DFT results

With HSE06, we obtain for Pb3 S4 Sn1 (P4/mmm, #123) a mean atomic volume of 26.1 A^3/atom. With vdW-DF3-opt2, we obtain for Al5 As2 In1 N4 (R3, #146) a calculated min. direct gap of 1.339 eV. Calculations on Na2LiAc3Sb3H3 (R32) with PBEsol yield a directional harmonic mean hole mass ⟨1/m$_h$*⟩⁻¹ of 0.766 m_0, a Hill-averaged shear modulus G$_H$ of 34.18 GPa, an E$_{VRH}$ of 84.49 GPa, a maximum phonon frequency at Γ (simulation cell) of 891.1 cm^-1, an E$_{mix}$ (ref. LiAcSbH and NaAcSbH, both P3m1) of 0.962 meV per atom and a Poisson's ratio (Voigt–Reuss–Hill average) of 0.236. Calculations on 2H-MoTe2 (P63/mmc) (+1% uniaxial strain along [11-20]) with M08-HX yield a calculated min. direct gap of 3.309 eV. Measurements on MoTe2 (P63/mmc) find a smallest direct gap of 1.06 eV (roughly, as the A exciton's energy, at an unstated temperature, by spectroscopic ellipsometry, on exfoliated multilayer flakes). Calculations on Ba1 H6 Pd1 (R$\bar{3}$m, #166) (lattice fixed to that of SrPdH$_6$) with DD-r²SCANH yield a calculated energy band gap of 3.36 eV. Calculations on ordered Hg$_{0.5}$Zn$_{0.5}$Se (Pmc2$_1$, #26) with Stillinger-Weber (force field) yield a bulk modulus K of 58 GPa. With HSE06, we obtain for As1 Lu1 O8 V1 Y1 (I$\bar{4}$m2, #119) a calculated energy band gap of 5.05 eV. With PET-MAD-S 1.6 (machine-learned potential), we obtain for B2 AuMg (Pm$\bar{3}$m, #221) a ΔE$_f$ of -0.60 eV atom⁻¹. With optPBE-vdW, we obtain for Te1 Zr2 (P6$_3$/mmc, #194) (lattice fixed to that of Zr$_2$Se) (remark: without LO-TO splitting) a highest optical phonon frequency at Γ of 281 cm^-1. With r2SCAN, we obtain for CrMn2Ni (P4/mmm) (remark: doubtful) a mean atomic volume of 13.1 A^3/atom. Calculations on HfPt3B (Pm-3m) (on the lattice of HfRh3B) with MS2 yield a calculated energy band gap of 0.00 eV. Calculations on cesium hexachloroplumbate(IV) (P$\bar{3}$m1, #164) with PBEsol+SOC yield a calculated min. direct gap of 1.552 eV. Calculations on vanadium aluminum carbide (R$\bar{3}$m, #166) with r2SCAN yield a wavenumber of the lowest-lying optical phonon at the Brillouin zone centre (negative if imaginary) of 178.3 cm^-1. Calculations on In3 La1 Y2 (P4/mmm, #123) with HSE06 yield a mean atomic volume of 27.9 A^3/atom. Calculations on Cd1 Pb5 Se6 (C2/m, #12) with HISS+SOC yield a calculated energy band gap of 0.76 eV. With r²SCAN+rVV10+SOC, we obtain for Mg2 Y1 Zn4 (I4/mmm, #139) a calculated energy band gap of 0.00 eV. Calculations on TaNbWC3 (Fmm2) with r²SCAN+rVV10 yield an average DOS within approximately ±0.4 eV of the Fermi level of 0.375 states/eV per atom. With r2SCAN, we obtain for Pt2IBr3 (P1) an average distance from Br to its 2 nearest neighbors of 2.459 angstrom. Calculations on Sn5GeSi4C2 (Cm) (-2% biaxial strain in the (001) plane) with HSEsol yield a strain-induced change in total energy of 11.38 meV per atom and a mean in-plane normal stress in the tension-positive convention of -4.414 GPa. Calculations on P4 Ru6 Y1 (P$\bar{6}$m2, #187) with PBEsol yield a ΔE$_f$ of -0.83 eV atom⁻¹. With PBEsol, we obtain for Ag1 Nb8 (I4/mmm, #139) ((001) biaxial strain, ε = -0.5%) (remark: without LO-TO splitting) a highest optical phonon frequency at Γ of 229 cm^-1. Calculations on RhCu5 (Cmmm) (+5.4% shear strain between [100] and [001]) with OFR2 yield an average DOS within approximately ±0.2 eV of the Fermi level of 0.471 states/eV per atom, a strain-induced change in total energy of 9.792 meV per atom and a shear stress component of 4.785 GPa. With PET-MAD-S 1.6 (machine-learned potential), we obtain for C2 Hf1 Ti2 (R$\bar{3}$m, #166) a wavenumber of the lowest-lying optical phonon at the Brillouin zone centre (negative if imaginary) of 177.7 cm^-1. Calculations on Mo4 Nb1 Pt2 Ru1 (P$\bar{4}$m2, #115) with vdW-DF-cx yield an average DOS within approximately ±0.2 eV of the Fermi level of 0.732 states/eV per atom. Calculations on Al1 As1 Ga1 Sb1 (P3m1, #156) (external pressure of 2 GPa) with PET-OMAD-S (machine-learned potential) yield a lattice thermal conductivity (κ$_{xx}$ + κ$_{yy}$ + κ$_{zz}$)/3 at 300 K of 21.96 W/mK, a κ$_L$ perpendicular to c at 300 K of 23.79 W/mK, a κ$_L$ along the c axis at 300 K of 18.30 W/mK and an isotropic average of the lattice thermal conductivity tensor at 300 K in the absence of isotopic disorder of 22.34 W/mK. Calculations on Bi3 S3 Te2 (I4/mmm, #139) with r²SCAN+D3(BJ) yield a mean atomic volume of 26.8 A^3/atom. With BEEF-vdW, we obtain for Ir1 Li1 S2 (R$\bar{3}$m, #166) a mean atomic volume of 16.3 A^3/atom. Calculations on Ge1 Nb1 Pd1 (P$\bar{6}$2m, #189) with MACE-MPA-0 (machine-learned potential) yield a bulk modulus K of 182 GPa. With r2SCAN, we obtain for As1 Ni5 Si1 (P4/mmm, #123) (ε_[001] = -1%, uniaxial) an average DOS within approximately ±0.2 eV of the Fermi level of 0.568 states/eV per atom, a strain-induced change in total energy of 0.373 meV per atom and a tension-positive uniaxial stress of -0.861 GPa. Calculations on Mg1 S1 Se3 Zn3 (Cm, #8) with GLLB-SC yield a calculated min. direct gap of 2.858 eV. Calculations on MgHg2Se2Te (Imm2) with HSE06 yield a mean atomic volume of 30.5 A^3/atom. Calculations on Mg2ZnO3 (Immm) (at 4 GPa) with DD-RSH-CAM yield a calculated min. direct gap of 7.066 eV.